First-principles data

chalcopyrite-type zinc germanium phosphide; PBE (remark: doubtful); conduction-band effective mass 0.22 m_e
zinc oxide [P4₂/mnm], +3% biaxial strain in the (001) plane, other dimensions held; PBEsol (remark: without LO-TO splitting); highest phonon wavenumber at q = 0 (without LO–TO splitting) 536 cm^-1 [expt.: ZnO (P63mc): highest zone-centre phonon 552 cm⁻¹ (the silent B1 mode, at 10 K, by inelastic neutron scattering, on a single crystal)]
KLuS2 [R-3m]; PBE; conduction-band effective mass 0.54 m_e
cobalt(II) oxide [I4̄m2]; SCAN; theoretical E_gap 0.68 eV
AlGaNP [P3m1], +2.4% uniaxial strain along [11-20], other dimensions held; PBEsol; average nearest-neighbor distance 2.039 angstrom; minimum first-shell distance around Ga 2.094 angstrom; largest Ga–ligand distance in the first coordination shell 2.350 angstrom
Cu₇GeO₈ [Cm]; r²SCAN; electronic DOS in a window of about ±0.4 eV centered on the Fermi energy 0.525 states/eV per atom
S₃SnSr [Pnma]; HSE06@PBE; theoretical E_gap 1.37 eV
BaCuGaH₆ [F4̄3m], on the lattice of BaCuAlH6; PBEsol (remark: doubtful); ⟨d_NN⟩ (Ga site, 6-fold coordination) 1.900 angstrom
ordered In₀.₅Al₀.₅Sb [P4̄m2], -0.5% uniaxial strain along [100]; PBE+D3(BJ); theoretical E_gap 0.50 eV
phosphorus, 2D sheet; MS2; conduction band minimum below the vacuum level 3.90 eV
Mn₂S₄Sn [Cmmm], -2.4% biaxial strain in the (001) plane; WC (remark: doubtful); electronic DOS in a window of about ±0.2 eV centered on the Fermi energy 0.117 states/eV per atom
MgLaYO4 [I4mm]; LDA; formation energy from the elements -3.55 eV/atom
cubic lanthanum aluminate [Pm3̄m], +2.25% biaxial strain in the (001) plane; MACE-MPA-0+D3(BJ) (machine-learned potential); lowest zone-center optical phonon frequency (negative if imaginary) 110.6 cm^-1
SiSnTe [P4/nmm], +2.4% biaxial strain in the (001) plane; LAK; theoretical E_gap 0.00 eV
lithium hexafluoroaurate [R3̄], +1.6% biaxial strain in the (0001) plane; LDA (remark: without LO-TO splitting); highest phonon wavenumber at q = 0 (without LO–TO splitting) 619 cm^-1
Cu₃Ti₂V [P3m1], at 2 GPa; PET-MAD-S 1.6 (machine-learned potential); average volume per atom 13.4 A^3/atom
CaInP₂Rb [P4̄m2], -2.4% biaxial strain in the (001) plane; GW (G₀W₀@PBE); theoretical minimum direct band gap 1.877 eV
Ir3PdGeSi3 [Pm]; PET-OMat-S (machine-learned potential); isotropic shear modulus μ (Hill approximation) 76.29 GPa; Young's modulus (Voigt–Reuss–Hill average) 200.7 GPa; Poisson's ratio (Voigt–Reuss–Hill average) 0.315; isotropic aggregate V_P 4.943 km/s; transverse acoustic velocity v_T in polycrystalline form 2.568 km/s; elastic-constant Debye temperature T_D 346.4 K
ordered Zr₀.₅Ti₀.₅O₂ [Cmmm]; PBEsol (remark: without LO-TO splitting); highest phonon wavenumber at q = 0 (without LO–TO splitting) 784 cm^-1 [expt.: Zr0.5Ti0.5O2 (zirconium titanate, Zr/Ti disordered, Pbcn): highest zone-centre phonon 790 cm⁻¹ (powder, Raman spectroscopy)]
AlBi₂O₆Ru [P4/mmm]; SevenNet-l3i5 (machine-learned potential) (remark: without LO-TO splitting); highest phonon wavenumber at q = 0 (without LO–TO splitting) 772 cm^-1
ordered Sn₀.₄₃₇₅Si₀.₅₆₂₅ [R3m]; SevenNet-l3i5 (machine-learned potential); lowest zone-center optical phonon frequency (negative if imaginary) 24.13 cm^-1
AgMg [R3̄m]; EAM (force field) (remark: doubtful: it relaxed to a cell whose proportions differ from the given one's by over 8%; without LO-TO splitting); highest phonon wavenumber at q = 0 (without LO–TO splitting) 243 cm^-1
BeCd₂S₂Se [P3m1]; PET-OMAD-S (machine-learned potential) (remark: without LO-TO splitting); highest phonon wavenumber at q = 0 (without LO–TO splitting) 589 cm^-1
gold [Fm3̄m]; PBEsol; bulk modulus B 176 GPa [expt.: bulk modulus 180 GPa (fcc)]
zirconium ditelluride [P3̄m1], at 3 GPa; PBE+D3(BJ); lattice parameter a 3.776 angstrom; unit-cell parameter c 6.377 angstrom; crystallographic density D_x 7.303 g/cc; average nearest-neighbor distance 2.853 angstrom; ⟨d_NN⟩ (Te site, 3-fold coordination) 2.853 angstrom [expt.: ZrTe2 (CdI2 type, P-3m1) at ambient pressure: a = 3.95 Å; ZrTe2 (P-3m1) at ambient pressure: density 6.38 g/cm³]
ordered GaSe₀.₅S₀.₅ [P6̄m2]; GLLB-SC; hole eff. mass (directional harmonic avg.) 0.432 m_e
MgCo6Ge6 [P6/mmm], +1% biaxial strain in the (10-10) plane; PBE; unit-cell parameter c 7.791 angstrom; crystallographic density D_x 7.771 g/cc; average nearest-neighbor distance 2.464 angstrom; minimum first-shell distance around Co 2.429 angstrom; largest Co–ligand distance in the first coordination shell 2.647 angstrom; lattice strain Δd/d_0 of the (101̄0) planes -0.613 % [expt.: unstrained MgCo6Ge6 (P6/mmm): a = 5.071, c = 7.745 Å (diffraction)]
AlMg [R3̄m]; PBE+D4; electronic DOS in a window of about ±0.4 eV centered on the Fermi energy 0.402 states/eV per atom
ordered Sc₀.₇₅In₀.₂₅N [Cmmm]; LDA; conduction-band effective mass 0.25 m_e
zinc-blende scandium nitride [F4̄3m]; r2SCAN+rVV10; average volume per atom 14.5 A^3/atom [expt.: ScN (Fm-3m): volume 11.39 Å³/atom (diffraction)]
BiCoS₃ [P4mm], +1% uniaxial strain along [001]; PBE; theoretical E_gap 0.00 eV
beta-silicon nitride, started as P63; SCAN; theoretical minimum direct band gap 5.164 eV [expt.: Si3N4 (c (cubic), Fd-3m): band gap 4.8 eV]